Computed values

Calculations on β-brass (CuZn) (Pm-3m) with WC yield a K_0 of 136 GPa. In experiments on CuZn (Pm-3m), the bulk modulus is 116 GPa. With MACE-MPA-0 (machine-learned potential), we obtain for Mg3SeTe2 (No. 156) a K_0 of 41 GPa. Calculations on MgZnSe2 (No. 156) with PBEsol yield a K_0 of 56 GPa. Calculations on GaN with MACE-MPA-0+D3(BJ) (machine-learned potential) yield a K_0 of 162 GPa. In the lab, it shows a bulk modulus of 188 GPa (hexagonal). Calculations on fcc Ir (Fm-3m) with GFN1-xTB (tight binding) yield a K_0 of 212 GPa. In the lab, it shows a bulk modulus of 360 GPa (fcc, 300 K, synchrotron powder XRD in diamond-anvil cell). With PET-MAD-S 1.6 (machine-learned potential), we obtain for In2AlPAs2 (No. 44) a K_0 of 63 GPa. With PET-MAD-S 1.6 (machine-learned potential), we obtain for Cu6TaNbTe8 (No. 111) a K_0 of 34 GPa. With PBE, we obtain for zincblende CuCl a K_0 of 49 GPa. In the lab, it shows a bulk modulus of 39.3 GPa (sphalerite). Calculations on BaCaF2Cl2 (No. 160) with SevenNet-l3i5 (machine-learned potential) yield a K_0 of 33 GPa. With MACE-MPA-0 (machine-learned potential), we obtain for Sr2TaSnO6 (No. 123) a K_0 of 93 GPa. Calculations on CrMoN2 (No. 164) (ordered P-3m1 structure with 62% unlike-atom pairs) with MACE-MPA-0 (machine-learned potential) yield a K_0 of 376 GPa. Calculations on GaB2As3 (No. 156) (lattice parameters set to AlB2As3 values) with SevenNet-l3i5 (machine-learned potential) yield a K_0 of 76 GPa. Calculations on WNbC2 (No. 123) with PET-OMat-S (machine-learned potential) yield a K_0 of 315 GPa. With PBE, we obtain for tetrataenite (NiFe) a K_0 of 199 GPa. With MACE-MPA-0 (machine-learned potential), we obtain for AgAuY2O4 (No. 187) a K_0 of 105 GPa. With PET-MAD-S 1.6 (machine-learned potential), we obtain for YAlN2 (No. 166) a K_0 of 187 GPa. Calculations on CoPt2PdSi4 (No. 6) with PET-OMat-S (machine-learned potential) yield a K_0 of 171 GPa. Calculations on Zn2SnSiO6 (No. 146) with PBE yield a K_0 of 123 GPa. Calculations on NbN (No. 225) with PBE yield a K_0 of 306 GPa. When it is measured, the bulk modulus is 319 GPa (on a polycrystal). With GFN1-xTB (tight binding), we obtain for Ga3P2As (No. 156) (lattice parameters set to In3P2As values) a K_0 of 28 GPa. With SevenNet-0 (machine-learned potential), we obtain for Cu2PF (P-4m2) a K_0 of 95 GPa. Calculations on MgCu2-type LuAl2 (lattice parameters set to ScAl2 values) with r2SCAN yield a K_0 of 114 GPa. Calculations on diamond-cubic Si (Fd-3m) (at 8 GPa) with PET-MAD-S 1.6 (machine-learned potential) yield a K_0 of 125 GPa. Experimentally, Si (Fd-3m) at ambient pressure has a bulk modulus of 100 GPa (single crystal, 298 K, from single-crystal elastic constants). With PET-OMat-S (machine-learned potential), we obtain for Li2InPTe (No. 123) a K_0 of 39 GPa. With PET-OMat-S (machine-learned potential), we obtain for Ti2Pt2GeSi (No. 115) a K_0 of 157 GPa. Calculations on NaHgSb (No. 194) with PET-MAD-S 1.6+D3(BJ) (machine-learned potential) yield a K_0 of 32 GPa. Calculations on PdRu (No. 123) (lattice parameters set to NiRu values) with PET-OMat-S (machine-learned potential) yield a K_0 of 482 GPa. With PBEsol, we obtain for IrPdSi2 (No. 25) a K_0 of 215 GPa. Calculations on Hf3Ti2CrN6 (No. 6) with PET-OMat-S (machine-learned potential) yield a K_0 of 238 GPa. Calculations on InGa3Se4 (No. 156) with SevenNet-0+D3(BJ) (machine-learned potential) yield a K_0 of 31 GPa. Calculations on BaPbO2 (No. 166) with PBE+D3(BJ) yield a K_0 of 42 GPa. Calculations on marcasite-type RuP2 (Pnnm) with PET-MAD-S 1.6 (machine-learned potential) yield a K_0 of 135 GPa.